Computed values

We ran PET-OMAD-S (machine-learned potential) on In2Ga2PSb3 in P3m1 and found that its atomic volume is 29 Å^3/atom.
We ran rVV10 on Ti2Sn3S4Se6 in P3m1 (on the lattice of Hf2Sn3S4Se6) (remark: without LO-TO splitting) and found that its ω_max(Γ) is 304 cm^-1.
We ran GGA-PBEsol on SnHfSiGeO7 in P1 (-3.6% uniaxial strain along [001], other dimensions held) and found that its static dielectric constant ε0 is 19.
When In2NAs in P-4m2 (-0.8% biaxial strain in the (001) plane) is calculated with r²SCAN, the atomic volume is 21 Å^3/atom.
We ran GGA-PBEsol on BaPt4Cd in F-43m and found that its DOS near EF (about ±0.2 eV) is 0.741 states/eV per atom.
When the manganese aluminum silicide MnAlSi in I4/mmm (on the lattice of MnGaSi) is calculated with r²SCAN, the DOS near EF (about ±0.2 eV) is 0.501 states/eV per atom.
Measurements on CaAl4O7 (C2/c) find a formation enthalpy of -4026 kJ/mol (298 K, Barin's thermochemical tables). We ran LDA on grossite (calcium dialuminate) (remark: doubtful: it includes the strain energy of another functional's geometry) and found that its E_f is -3.3 eV/atom.
When MoTiSiGe3 in C2 is calculated with AM05, the computed Eg is 0.0 eV.